According to HSE06@PBE, ordered Ge₂.₅Si₀.₅N₄ [No. 82] (+4.5% shear strain between [100] and [001]) has a computed E_g of 3.18 eV.
According to PBEsol, Ti₂Ta₂Ru₅Ni [No. 99] (-2.4% uniaxial strain along [100]) has a net spin moment of 0.06 Bohr magnetons per atom.
At the PBEsol level, BaSrRuTiO₆ [No. 129] shows a DOS within ~0.4 eV of E_F of 0.352 states/eV per atom, a spin polarisation near the Fermi level of 6.06 % and a maximum atom-resolved spin moment of 0.417 μB.
At the LDA level, ZrGe₃O₈ [No. 65] shows a heat of formation of -2.37 eV/atom.
According to PBE, ordered Sc₀.₅In₀.₅N [No. 156] (-1% biaxial strain in the (0001) plane) has a cell volume per atom of 15.2 Å3/atom.
In the lab, Ge (diamond structure, Fd-3m) at ambient pressure shows a bulk modulus of 77 GPa (single crystal). At the PBE level, diamond-cubic Ge [Fd-3m] (at 8 GPa) shows a compression modulus of 95 GPa.
According to PBE, ScNbSn4 [F222] (+3% biaxial strain in the (010) plane) has a DOS within ~0.2 eV of E_F of 0.527 states/eV per atom, a strain energy E_s of 26.20 meV per atom and a direction-averaged in-plane stress σ_ip (positive for tension) of 5.894 GPa.
At the LDA level, MoCoAl [P31m] shows a DOS within ~0.2 eV of E_F of 0.858 states/eV per atom.
According to PET-OMAD-S (machine-learned potential), MoWO₅ [No. 42] (remark: doubtful: it relaxed to a cell whose proportions differ from the given one's by over 8%) has a cell volume per atom of 16.4 Å3/atom.
Experimentally, BaBrI (Pnma) at ambient pressure has a band gap of 5.58 eV (measured exciton peak). At the GW (G₀W₀@PBEsol) level, BaBrI [No. 216] (at 8 GPa) shows a computed E_g of 5.54 eV.
At the PBE level, Pt₃Sb [No. 139] (+1.5% shear strain between [100] and [001]) (remark: doubtful) shows a DOS within ~0.2 eV of E_F of 0.186 states/eV per atom.
When HfC (Fm-3m) is measured, the Poisson's ratio is 0.18 (298 K) and the Debye temperature is 549 K (calorimetric, per gram-atom of alloy, low-temperature heat capacity). According to PBEsol, rock-salt hafnium carbide has a VRH Poisson's ratio of 0.195, a polycrystalline longitudinal elastic wave velocity v_l of 6.306 km/s, a polycrystalline transverse sound velocity of 3.880 km/s and a Debye temperature from elastic constants of 553.0 K.
At the PBE level, ordered CdSe₀.₅Te₀.₅ [No. 156] shows a minimum optical phonon frequency ω_min at the Γ point (imaginary modes negative) of 30.19 cm^-1.
According to PBEsol, AuLi₂AsTe₄ [No. 111] (-0.8% biaxial strain in the (110) plane) has a cell volume per atom of 29.5 Å3/atom.
According to PET-MAD-S 1.6 (machine-learned potential), In₂Al₄N₅P [No. 156] has a heat of formation of -0.84 eV/atom.
At the PET-OMAD-S (machine-learned potential) level, ordered Sc₀.₅Al₀.₅N [No. 8] shows a cell volume per atom of 12.1 Å3/atom.
At the PBE level, VNb₅N₆ [No. 187] shows a heat of formation of -1.12 eV/atom.
According to PBEsol, NaLiS2 [P63/mmc] (-3% biaxial strain in the (0001) plane) has a directionally averaged hole effective mass (harmonic mean) of 0.648 m0, a strain energy E_s of 9.052 meV per atom and a direction-averaged in-plane stress σ_ip (positive for tension) of -2.555 GPa.
At the PBE level, ordered PbZr₀.₅Hf₀.₅O₃ [No. 160] shows a G_VRH of 56.52 GPa, a polycrystalline Young's modulus (Hill) of 147.2 GPa, an energy relative to the Cm phase of -0.30 meV per atom, a VRH Poisson's ratio of 0.302 and a polycrystalline longitudinal elastic wave velocity v_l of 4.777 km/s.
According to MACE-MPA-0 (machine-learned potential), CdIn2SnO6 [P-6m2] has a G_VRH of 16.81 GPa, a polycrystalline Young's modulus (Hill) of 47.56 GPa, a C11 of 184.3 GPa, a C12 of 175.0 GPa, a C13 of 60.64 GPa and a C33 of 71.17 GPa.
According to rev-vdW-DF2, GeMgSeTe [No. 187] has a cell volume per atom of 34.1 Å3/atom.
According to HSE06@PBE, CdZn₂O₃ [No. 44] (-0.75% biaxial strain in the (001) plane) has a computed lowest direct bandgap of 1.734 eV.
Experiment gives unstrained GaP (zincblende, F-43m) a smallest direct gap of 2.78 eV (300 K). According to PBE0, gallium phosphide (GaP) [No. 216] (on the lattice of GaAs) has a computed lowest direct bandgap of 1.923 eV.
Experimentally, LiBr (NaCl type, Fm-3m) has a static permittivity of 13.2 (infrared reflectivity oscillator fit). According to PBE+D2, LiBr [P63/mmc] has a static dielectric constant of 6.4.